Simulation summary

Co3NiCu3Zn (space group P-6m2), at 2 GPa by DFT-PBEsol -> mean atomic volume 11.0 Å^3/atom
GaAl2Sb3 (space group P3m1, no. 156), -2.4% uniaxial strain along [0001] by DFT-PBE -> mean atomic volume 29.7 Å^3/atom
hexagonal close-packed aluminum by DFT-PBE -> mean atomic volume 16.6 Å^3/atom; vs observed: Al (Fm-3m): volume 16.41 Å³/atom (diffraction)
Ba2ZrTiO6 (space group P4/mmm, no. 123) by CHGNet 0.3.0+D3(BJ) (machine-learned potential) -> mean atomic volume 14.0 Å^3/atom
chalcopyrite NaPN2, -1.6% biaxial strain in the (001) plane by DFT-PBEsol -> mean atomic volume 10.7 Å^3/atom; vs observed: unstrained NaPN2 (I-42d): volume 10.78 Å³/atom (diffraction)
strontium iodide (SrI2) (space group Fm-3m, no. 225) by DFT-PBEsol -> mean atomic volume 41.2 Å^3/atom; vs observed: SrI2 (Pbca): volume 41.18 Å³/atom (diffraction)
Sc3B5As8 (space group Pm, no. 6) by DFT-PBEsol -> mean atomic volume 16.4 Å^3/atom
MnFe2PdNi2 (space group Cm, no. 8), -1.2% biaxial strain in the (001) plane by DFT-PBEsol -> mean atomic volume 11.7 Å^3/atom
CdZnGa4O8 (space group F-43m, no. 216) by PET-OMAD-S (machine-learned potential) -> mean atomic volume 11.0 Å^3/atom
Pt (space group Fm-3m) by GFN1-xTB (tight binding) -> mean atomic volume 17.3 Å^3/atom; vs observed: volume 15.09 Å³/atom (diffraction)
Ga6AlSb7 (space group Imm2) by DFT-PBEsol -> mean atomic volume 28.7 Å^3/atom
In4GaSb3P2 (space group Imm2, no. 44) by DFT-PBEsol -> mean atomic volume 29.2 Å^3/atom
CsSnClI2 (space group Pmmm, no. 47) by PET-MAD-S 1.6 (machine-learned potential) -> mean atomic volume 42.3 Å^3/atom
MgZn3O4 (space group Amm2) by MACE-MPA-0 (machine-learned potential) -> mean atomic volume 12.4 Å^3/atom
B3Al2Sb5 (space group I-4m2, no. 119), -0.5% biaxial strain in the (001) plane by DFT-PBE -> mean atomic volume 22.7 Å^3/atom
MnFCl (space group F-43m, no. 216) by DFT-r2SCAN (remark: not the ground state) -> mean atomic volume 16.2 Å^3/atom
GeSiO4 (space group Cmmm, no. 65), -2.4% uniaxial strain along [100] by DFT-r2SCAN -> mean atomic volume 8.4 Å^3/atom
Sr2MoNbO6 (space group P4/mmm, no. 123) by PET-OMat-S (machine-learned potential) -> mean atomic volume 13.7 Å^3/atom
Zn2HgS2Se (space group P3m1, no. 156) by vdW-DF -> mean atomic volume 25.0 Å^3/atom
SnSi2O6 (space group C222), at 4 GPa by PET-OMAD-S+D3(BJ) (machine-learned potential) -> mean atomic volume 15.1 Å^3/atom
LaFe12B6 (space group R-3m, no. 166) by DFT-PBE -> mean atomic volume 10.5 Å^3/atom
Sc3LaN (space group Pm-3m, no. 221) by rSCAN -> mean atomic volume 20.2 Å^3/atom
GaAl2PAs2 (space group P3m1, no. 156), at 6 GPa by PET-OMAD-S (machine-learned potential) -> mean atomic volume 20.4 Å^3/atom
LaNiSi (space group I4_1md, no. 109), -4.5% biaxial strain in the (001) plane by WC -> mean atomic volume 18.9 Å^3/atom
NiAs-type nickel selenide by rSCAN -> mean atomic volume 15.1 Å^3/atom; vs observed: volume 15.51 Å³/atom (diffraction)
Ag2InGaS4 (space group I-4, no. 82) by PBE+D3(BJ) -> mean atomic volume 22.9 Å^3/atom
NaLaSn2O6 (space group Fm-3m, no. 225) by SevenNet-0+D3(BJ) (machine-learned potential) -> mean atomic volume 13.3 Å^3/atom
MnPC (space group Pmm2, no. 25) by MACE-MPA-0 (machine-learned potential) -> mean atomic volume 10.0 Å^3/atom
monoclinic BaBiO3 (space group C2/m) by MACE-MPA-0 (machine-learned potential) -> mean atomic volume 17.2 Å^3/atom; vs observed: volume 16.51 Å³/atom (diffraction)
rock salt lead telluride, at 0.5 GPa by DFT (LDA) -> mean atomic volume 31.7 Å^3/atom; vs observed: PbTe (Fm-3m) at ambient pressure: volume 33.90 Å³/atom (diffraction)
NaAgIBr (space group R3m, no. 160) by DFT-PBEsol -> mean atomic volume 27.2 Å^3/atom
dihafnium sulfide (Hf2S) (space group P6_3/mmc, no. 194), -1.6% biaxial strain in the (0001) plane by DFT-PBE -> mean atomic volume 19.1 Å^3/atom